Simulation summary

Formula & Symmetry & Case & Theory & Remark & Result & experiment \\
\hline
tungsten dioxide (WO2) & Fm-3m, no. 225 & 10 GPa & r2SCAN & - & calculated band gap Eg 0.00 eV & - \\
LuAl2GaN4 & Pmm2, no. 25 & - & r2SCAN & - & CBM effective mass 0.48 m0 & - \\
In2SnTe & I-42d, no. 122 & - & r2SCAN & - & crystal density 5.406 g/cm³; ⟨dNN⟩ 2.837 angstrom; a 6.606 angstrom; c 13.40 angstrom; mean bond length between the Te site and its 4 nearest neighbours 2.955 angstrom & - \\
Ti4MoWC4 & Pm & +1.5% biaxial strain in the (001) plane & HSE06 & - & calculated band gap Eg 0.00 eV & - \\
perovskite-type LaRh3B & - & - & HSE06 & - & mean density of states in a window of roughly ±0.2 eV centred on EF 0.504 states/eV per atom & - \\
ZnPbF6 & R-3, no. 148 & uniaxially strained by +3% along [1-100] & PBE0+SOC & - & lowest q = 0 optical phonon frequency ν_opt (minus sign if imaginary) 76.10 1/cm & - \\
KRb4CuO2Se & P4/mmm & - & PBEsol & doubtful & static relative permittivity 11.6 & - \\
Be2CdZn2S5 & R3m, no. 160 & - & SevenNet-l3i5 (machine-learned potential) & - & incompressibility 74 GPa & - \\
CaCuTeF & P4/nmm, no. 129 & ε_biax = +1.5% in the (001) plane & r2SCANh & - & calculated min. direct gap 2.803 eV; strain energy 2.551 meV/atom; direction-averaged in-plane stress σip (positive for tension) 1.413 GPa & - \\
VW2MoSi8 & Pmmm & - & r2SCAN+D3(BJ) & - & cell volume per atom 13.0 Å^3/atom & - \\
ordered Ga0.25Al0.75N & Cm, no. 8 & ε_biax = -1% in the (001) plane & PET-OMAD-S (machine-learned potential) & - & strain energy 2.458 meV/atom; direction-averaged in-plane stress σip (positive for tension) -3.743 GPa & - \\
normal spinel magnesium orthotitanate & - & - & mBJ & - & calculated band gap Eg 5.40 eV & - \\
Zr2MoCN & C2 & - & PBEsol & - & incompressibility 238 GPa & - \\
Co3Ni2 & C2/m, no. 12 & - & PBEsol & - & net spin moment 1.24 μB/atom & Co0.6Ni0.4 (alloy, Fm-3m): saturation moment per atom = 1.33 μB \\
ordered CdS0.8Te0.2 & R3m, no. 160 & - & LDA & - & E_f -0.59 eV per atom & - \\
InPO2S2 & P1 & - & HSE06 & - & calculated band gap Eg 3.61 eV & - \\
Ba2RuBO6 & Fm-3m, no. 225 & - & r2SCAN+SOC & not the ground state & largest atomic spin magnetic moment 1.796 Bohr magnetons; largest single-atom μ_orb (magnitude) 0.028 Bohr magnetons & - \\
CaGaH5 & P21, no. 4 & ε_biax = +3% in the (001) plane & HSE06 & without LO-TO splitting & ω_max(Γ) 1942 1/cm & - \\
MgZr6Al & P4/mmm & - & BEEF-vdW & - & calculated band gap Eg 0.00 eV & - \\
Ra3Sr3S2O4 & P-1, no. 2 & - & r2SCAN & - & a 6.931 angstrom; cell length b 7.049 angstrom; c 7.156 angstrom; crystal density 6.048 g/cm³; ⟨dNN⟩ 2.637 angstrom & - \\
Rb2PbZnF6 & Fm-3m, no. 225 & 7.5 GPa & BLYP & - & cell volume per atom 16.8 Å^3/atom & - \\
NaKPdC2 & P3m1, no. 156 & - & PBEsol & - & c33 314.9 GPa; c44 6.11 GPa; Poisson's ratio νH in the Hill approximation 0.325 & - \\
MnZnS2 & P-4m2 & - & r2SCAN+rVV10 & - & CBM effective mass 0.27 m0 & - \\
BaSrLa4Cd2O10 & I422 & - & PBEsol+U & - & calculated band gap Eg 2.81 eV & - \\
La2CuAl & Pmm2, no. 25 & - & HSE06 & - & mean density of states in a window of roughly ±0.2 eV centred on EF 0.542 states/eV per atom; average vF 3.753 10⁵ m/s & - \\
HgCd2S2Se & I-4m2 & - & PET-OMAD-S (machine-learned potential) & - & G_Hill 13.65 GPa; Young's modulus E in the Hill approximation 37.86 GPa; c11 81.32 GPa; c12 35.35 GPa; c13 50.50 GPa; c33 64.35 GPa & - \\
Rb2TlAsO4 & Imm2, no. 44 & - & HSE06 & - & calculated min. direct gap 4.920 eV & - \\
Zr6Cr3CuIr2 & Cmmm, no. 65 & - & TM & doubtful: it includes the strain energy of another functional's geometry & E_f -0.24 eV per atom & - \\
Zr3In & Pm-3n, no. 223 & - & PBEsol & - & cell volume per atom 21.6 Å^3/atom & Zr3In (Pm-3m): volume = 22.18 Å³/atom (diffraction) \\
NbWRhAl & P4mm, no. 99 & - & PBEsol & - & incompressibility 217 GPa & - \\
Ca2SCl2 & R-3m, no. 166 & - & r2SCAN+D3(BJ) & without LO-TO splitting & ω_max(Γ) 299 1/cm & - \\
ScAuO3 & Cmmm, no. 65 & - & PBEsol & - & cell volume per atom 12.7 Å^3/atom & - \\